Simulation summary

| Formula | Space group | Case | Method | Remark | Result | experiment |
|---|---|---|---|---|---|---|
| ZrSiC2 | #156 | - | PET-OMAD-S (machine-learned potential) | - | cell volume per atom 13 A^3/atom | - |
| Th3Al2 | #127 | under biaxial strain of +3% in the (001) plane | r2SCAN | - | cell volume per atom 28 A^3/atom | - |
| Rb2CdHfSe4 | #187 | under biaxial strain of +1.5% in the (0001) plane | PBE | - | energy difference ΔE with respect to the unstrained lattice 2.894 meV atom⁻¹; avg. in-plane stress (+ = tension) 0.856 GPa | - |
| Ba2LaRuO6 | #12 | P = 5 GPa | PBE | - | cell volume per atom 15 A^3/atom | Ba2LaRuO6 (P-1) at ambient pressure: volume = 15.59 Å³/atom (diffraction) |
| AlBNAs | P3m1 | - | PET-OMat-S (machine-learned potential) | doubtful: it includes the strain energy of another functional's geometry | ΔEf -0.3 eV atom⁻¹ | - |
| Zr5VN6 | #12 | - | PBE | - | magnetic moment per atom 0.1 Bohr magnetons per atom | - |
| C15 ScAl2 | - | - | PBEsol | - | a 7.530 angstrom; density ρ 3.078 g/cc; nearest-neighbor distance averaged over all atoms 2.815 angstrom; shortest bond length from Al to its first coordination sphere 2.662 angstrom; distance from Al to its farthest first-shell neighbor 2.662 angstrom | a = 7.58 Å (powder XRD), density = 3.017 g/cm³ (X-ray density) |
| SnPbSe2 | #166 | under biaxial strain of -3.6% in the (10-10) plane | PBEsol | - | energy difference ΔE with respect to the unstrained lattice 20.33 meV atom⁻¹; avg. in-plane stress (+ = tension) -3.304 GPa | - |
| MgMnTe4 | #14 | - | SevenNet-0 (machine-learned potential) | - | ΔEf -0.4 eV atom⁻¹ | - |
| Ga2PN | #46 | chemically ordered, C2 | PBE+D3 | doubtful: it includes the strain energy of another functional's geometry | ΔEf -0.2 eV atom⁻¹ | - |
| platinum ditelluride | #164 | - | PBE | - | cell volume per atom 26 A^3/atom | volume = 24.43 Å³/atom (diffraction) |
| WTi2HfS8 | #187 | - | PBE+D3(BJ) | - | cell volume per atom 19 A^3/atom | - |
| ordered In0.8Ga0.2Sb0.6As0.4 | #44 | constrained to the In4GaSb3P2 lattice | r2SCANh | - | theoretical direct gap Eg,dir 0.690 eV | - |
| TmCo2Si | Pnma | - | PBE | - | cell volume per atom 15 A^3/atom | - |
| aluminum antimonide | - | under biaxial strain of +1.5% in the (111) plane | PBE | - | energy difference ΔE with respect to the unstrained lattice 4.599 meV atom⁻¹; avg. in-plane stress (+ = tension) 1.577 GPa | - |
| InNbC2 | #156 | P3m1-type order, 38% pairs of dissimilar atoms | MACE-MPA-0 (machine-learned potential) | - | Hill shear modulus 38.48 GPa; E_Hill 104.6 GPa; highest Γ-point phonon frequency of the simulation cell 591.9 cm-1; ΔE vs. P63mc order 22.39 meV atom⁻¹ | - |